Formula & Symmetry & Functional & Result & measured \\
\hline
cubic PaFeSb & #216 & DFT-r2SCAN & calculated direct gap Eg^dir 0.33 eV & - \\
pyrochlore Y2Ti2O7 & - & HSEsol & calculated direct gap Eg^dir 4.57 eV; ρ 5.13 g/cc; energy relative to the most stable decomposition products 5 meV atom⁻¹ & density 5030 kg/m³ \\
trigonal AlSiB3N3Te & #147 & DFT-r2SCAN & calculated direct gap Eg^dir 0.50 eV & - \\
monoclinic Pb3Bi2Te6 & #12 & r2SCANh & calculated direct gap Eg^dir 1.11 eV; ρ 7.51 g/cc; energy relative to the most stable decomposition products 39 meV atom⁻¹ & - \\
Bi2SF4 & R3m & DFT-HSE06 & calculated direct gap Eg^dir 3.47 eV & - \\
trigonal NiPtS2Cl2 & #164 & DFT-HSE06 & calculated direct gap Eg^dir 2.76 eV & - \\
w-BN & - & DFT-HSE06 & calculated direct gap Eg^dir 9.96 eV & BN (hexagonal layered, P63/mmc): smallest direct gap 6.36 eV (film, 300 K, photocurrent excitation spectroscopy) \\
LiNbO3-type ZnSnO3 & R3c & DFT-HSE06 & calculated direct gap Eg^dir 3.13 eV; calculated band gap in the presence of spin-orbit coupling 3.12 eV & band gap 3.4 eV \\
trigonal LaAlWO6 & #149 & DFT-HSE06 & calculated direct gap Eg^dir 4.60 eV & - \\
monoclinic CsZnInTe3 & #15 & DFT-HSE06 & calculated direct gap Eg^dir 2.22 eV & - \\
rhombohedral MoBO3 & #167 & DFT-HSE06 & calculated direct gap Eg^dir 3.32 eV & - \\
monoclinic NaO2 & #15 & HSE06+D3 & calculated direct gap Eg^dir 2.53 eV; ρ 2.37 g/cc; energy relative to the most stable decomposition products 11 meV atom⁻¹ & NaO2 (cubic, Fm-3m): density 2.21 g/cm³ (calculated from lattice constants, X-ray) \\
monoclinic TiO2 & #12 & DFT-HSE06 & calculated direct gap Eg^dir 4.67 eV & TiO2 (anatase, I41/amd): smallest direct gap 3.98 eV (experiment quoted from earlier work) \\
trigonal NiZrS2 & #156 & DFT-HSE06 & calculated direct gap Eg^dir 1.00 eV & - \\
wurtzite BeSe & - & DFT-r2SCAN & calculated direct gap Eg^dir 4.60 eV & BeSe (zincblende, F-43m): smallest direct gap 5.5 eV (direct gap at zone centre) \\
RhVO4 & P43 & DFT-HSE06 & calculated direct gap Eg^dir 2.07 eV; ρ 5.80 g/cc; energy relative to the most stable decomposition products 71 meV atom⁻¹ & - \\